Computed values

Calculations on L12 PtFe3 (space group Pm-3m) with EAM (force field) yield an atomic volume of 11.9 Å3/atom. Experiment gives PtFe3 (Pm-3m) a volume of 12.97 Å³/atom (diffraction). Calculations on rhombohedral AlSc3O6 (space group #146) with MACE-MPA-0 (machine-learned potential) yield an elastic constant C44 of 90.74 GPa, a polycrystalline Poisson's ratio ν (Hill average) of 0.284, a polycrystalline P-wave velocity of 8.767 km/s, an isotropic aggregate VS of 4.816 km/s and a θD from the mean sound velocity of 717.4 K. Calculations on CuSn2ZnO4 (space group P4mm) (at 2 GPa) with DFT (LDA) yield an atomic volume of 12.9 Å3/atom. Calculations on orthorhombic NiCo2Fe (space group #65) with DFT (LDA) yield an electronic DOS in a window of about ±0.2 eV centered on the Fermi energy of 0.929 states/eV per atom, a ⟨vF⟩ of 2.985 10⁵ m/s, a near-EF spin polarization of -68.82 % and a highest spin magnetic moment among all atomic sites of 2.701 μ_B. With DFT (PBEsol), we obtain for MnSe2 (space group Pa-3) (+3% biaxial strain in the (001) plane, other dimensions held) (remark: not the ground state) an electronic DOS in a window of about ±0.4 eV centered on the Fermi energy of 0.801 states/eV per atom, a near-EF spin polarization of -73.77 %, a highest spin magnetic moment among all atomic sites of 1.186 μ_B and an average in-plane stress (tensile positive) of 8.578 GPa. Experimentally, unstrained MnSe2 (cubic, Pa-3) has an ordered moment of 5 μB (for Mn, 4.2 K). Calculations on tetragonal CuPtWTi (space group #99) with DFT (PBEsol) yield an atomic volume of 14.4 Å3/atom. Calculations on orthorhombic Ni3Pt3Fe2 (space group #65) (uniaxially strained by -1.5% along [010]) with MACE-MPA-0 (machine-learned potential) yield an atomic volume of 13.2 Å3/atom. Calculations on rhombohedral ordered GaP0.25As0.75 (space group #160) (+1% (0001) biaxial strain, out-of-plane dimension fixed) with PBE0 yield a calculated bandgap of 1.69 eV. In experiments on GaP0.25As0.75 (alloy, F-43m), the band gap is 1.72 eV (film, photoluminescence).